Computed values

| Compound | Space group | System | Functional | Remark | Mean atomic volume [A^3/atom] | experimental value |
|---|---|---|---|---|---|---|
| monoclinic C₃H₆N₂S | P2₁/c, No. 14 | at a pressure of 1 GPa | HSE06+D3(BJ) | - | 8.8 | C3H6N2S (P21/c) at ambient pressure: volume 9.55 Å³/atom (120 K, diffraction) |
| tetragonal ZnTl₂F₄ | I4/mmm, No. 139 | -1% (001) biaxial strain | PBEsol | - | 16.4 | - |
| tetragonal As₃Cl₁₄Br | I4/m, No. 87 | - | HSE06 | - | 29.8 | - |
| triclinic Au₃AgO₄ | P1̄, No. 2 | P1̄ chemical order, 46% hetero-pairs | r2SCAN | - | 15.7 | - |
| triclinic C₈H₆N₂O₂Se₄ | P1̄, No. 2 | - | optB88-vdW | - | 12.8 | - |
| tetragonal MnNaAsO₄ | I4̄, No. 82 | - | SevenNet-0 (machine-learned potential) | - | 16.5 | MnNaAsO4 (Pnma): volume 12.76 Å³/atom (diffraction) |
| tetragonal Zr₃Sr₄O₁₀ | I4/mmm, No. 139 | uniaxially strained by +3% along [100] | SevenNet-l3i5+D3(BJ) (machine-learned potential) | - | 15.3 | - |
| Nb5Cr3 | P4/mmm | - | r2SCAN | - | 15.5 | - |
| tetragonal Ga₄Zn₃PtSr₂ | P4̄m2, No. 115 | - | WC | - | 19.6 | - |
| orthorhombic CTe₂ | Ibam, No. 72 | - | r2SCAN+D3(BJ) | - | 34.4 | - |
| tetragonal Pd₄CeCa₃ | P4/mmm, No. 123 | - | r2SCAN | - | 22.1 | - |
| monoclinic Au₂PdF₅ | C2/m, No. 12 | uniaxially strained by +2% along [100] | r2SCAN+D3(BJ) | - | 15.3 | - |
| Mg2RuH6 | Fm-3m | at 3 GPa | PBEsol | - | 7.6 | - |
| monoclinic C₈H₂F₄S₄ | C2/m, No. 12 | at a pressure of 4.5 GPa | r2SCAN+D3(BJ) | - | 13.3 | - |
| tetragonal GaHgCdCuSe₄ | I4̄, No. 82 | - | PET-OMAD-S (machine-learned potential) | - | 24.8 | - |
| Hf5Ti3W6 | Pm | - | PET-OMat-S (machine-learned potential) | - | 18.0 | - |
| rhombohedral GaLiO₂ | R3̄m, No. 166 | - | LDA | - | 10.4 | GaLiO2 (Pna21): volume 10.75 Å³/atom (diffraction) |
| monoclinic C₁₀H₁₈ | P2₁/c, No. 14 | at a pressure of 2 GPa | HSE06+D3 | - | 6.5 | C10H18 (P21/c) at ambient pressure: volume 7.68 Å³/atom (100 K, diffraction) |
| monoclinic HfSe₃ | P2₁/m, No. 11 | -1% (001) biaxial strain | r2SCAN+D3(BJ) | - | 23.1 | - |
| orthorhombic TaSn₂FeO₈ | Immm, No. 71 | - | HSE06 | not the ground state | 11.6 | - |
| tetragonal Pt₄YCa₃ | I4/mmm, No. 139 | uniaxially strained by -1.5% along [001] | r2SCAN | - | 20.8 | - |
| cubic Au₃V | Pm3̄m, No. 221 | - | r2SCAN | - | 17.1 | - |
| monoclinic GeSiO₄ | Cm, No. 8 | Cm chemical order, 50% hetero-pairs | r2SCAN | - | 18.6 | - |
| tetragonal ZrBa₂GeO₆ | P4/mmm, No. 123 | - | MS1 | - | 13.5 | - |